Computed values

At the HSE06 level, InGa2BP4 (R3m) shows a calculated smallest direct gap of 0.904 eV. At the vdW-DF2 level, B₄N₃P (Cm) (-1.5% (001) biaxial strain) shows a calculated smallest direct gap of 1.760 eV. Measurements on In2CdTe4 (I-4) find a smallest direct gap of 1.25 eV (293 K, unpolarized, optical absorption). At the HSE06 level, defect chalcopyrite In₂CdTe₄ shows a calculated smallest direct gap of 1.606 eV. At the LDA level, NaS (P-1) shows a calculated smallest direct gap of 1.644 eV. According to evGW0@r2SCAN, InGaAl6N8 (P3m1) has a calculated smallest direct gap of 2.584 eV. At the r2SCAN0 level, In₆P₄SbAs (Cm) shows a calculated smallest direct gap of 1.269 eV. At the HSE06 level, Al₃GaPN₃ (Pm) (remark: doubtful) shows a calculated smallest direct gap of 0.406 eV. According to LMBJ, LaLi₂O₆I (R3̄) (pressure: 8 GPa) has a calculated smallest direct gap of 5.043 eV. Measurements on unstrained RbH (Fm-3m) find an optical gap of 4.91 eV (at an unstated temperature, by optical transmission). At the HSE06 level, RbH (P63/mmc) (on the lattice of CsH) shows a calculated smallest direct gap of 3.735 eV. At the HSEsol level, AuNaS₂ (P4/mbm) shows a calculated smallest direct gap of 1.874 eV. When MgO (magnesia, Fm-3m) is measured, the band gap is 7.8 eV. At the HISS level, MgO (R3m) shows a calculated smallest direct gap of 6.255 eV. According to LDA, BaAlGaB2O7 (R3) (-1.2% uniaxial strain along [11-20]) has a calculated smallest direct gap of 4.329 eV. At the vdW-DF-cx level, ScLiTe₂ (P3m1) shows a calculated smallest direct gap of 1.259 eV. At the SCAN level, GaInPAs (P222₁) shows a calculated smallest direct gap of 0.618 eV. According to r2SCAN0, Cd₄SSe₂Te (Pmm2) has a calculated smallest direct gap of 2.296 eV. According to PBEsol, SnHfZn₂O₆ (R3) has a calculated smallest direct gap of 2.517 eV. According to B3PW91, Sc₂Sr₃O₅S (P4/mmm) has a calculated smallest direct gap of 5.058 eV. At the evGW0@r2SCAN level, Be₃HgS₂Se₂ (Pmm2) shows a calculated smallest direct gap of 2.824 eV. According to r2SCAN+rVV10, Cs2CaZn2Se3S (Cm) has a calculated smallest direct gap of 2.510 eV. According to r2SCANh, Ga₂MgSe₂Te₂ (C2) has a calculated smallest direct gap of 2.531 eV. At the r2SCAN0 level, Ag3NbSeTe3 (R3m) (on the lattice of K3NbSeTe3) shows a calculated smallest direct gap of 2.509 eV. According to HSE06, BiAgSrBa (F4̄3m) (pressure: 4 GPa) has a calculated smallest direct gap of 0.748 eV. At the HSE06 level, CsTlSiCl5Br (Imm2) (on the lattice of CsTlGeCl5Br) shows a calculated smallest direct gap of 4.251 eV. Measurements on SnSe2 (P-3m1) find a smallest direct gap of 1.62 eV (CdI2 type (C6), direct transition, optical absorption). According to AK13, 1T-SnSe₂ (P3̄m1) has a calculated smallest direct gap of 1.830 eV.